DFT results

[r2SCAN] MoRu₄Cu [I422]: volume = 14.2 Å3/atom
[r2SCAN] TaMoN [P4/nmm]: volume = 12.4 Å3/atom [experiment: volume = 12.34 Å³/atom (diffraction)]
[PBEsol] Pd₇Pb [Fm3̄m]: volume = 15.5 Å3/atom
[PET-OMat-S (machine-learned potential)] Cd3Be2Se4Te [R3m], +3% uniaxial strain along [0001], other dimensions held: strain-induced change in total energy = 7.568 meV/atom, uniaxial stress σ (positive in tension) = 3.043 GPa
[PET-OMat-S (machine-learned potential)] V₄Mo₃Cu [P4/mmm]: lowest optical phonon frequency at Γ (imaginary shown as negative) = 58.45 cm^-1
[HSE06] NaAgCdSeS [P3m1], +3% [11̄00] uniaxial strain, lateral dimensions fixed: calculated band gap E_g = 0.65 eV
[PBEsol] CsKNaP [P3̄m1] (remark: without LO-TO splitting): highest optical phonon frequency at Γ = 181 cm^-1
[r2SCAN] double perovskite LiLa₂NbO₆: volume = 12.9 Å3/atom
[DD-r2SCANH] nitrogen [Immm]: calculated band gap E_g = 14.87 eV [experiment: N2 (Pa-3): optical gap = 8.5 eV (film, 6 K, VUV absorption)]
[PBEsol] LiBrF6 [R-3m]: directional harmonic mean hole mass ⟨1/m_h*⟩⁻¹ = 3.912 m0
[r2SCAN] Mn₃Pd₃Pt₂Ni₂ [P4mm] (remark: doubtful): density of states N(E) averaged over approximately E_F ± 0.2 eV = 0.684 states/eV per atom
[N12] IrNi₃Ag₄ [R3m]: density of states N(E) averaged over approximately E_F ± 0.2 eV = 1.035 states/eV per atom, spin polarization near E_F = -35.76 %, highest spin magnetic moment among all atomic sites = 0.482 μ_B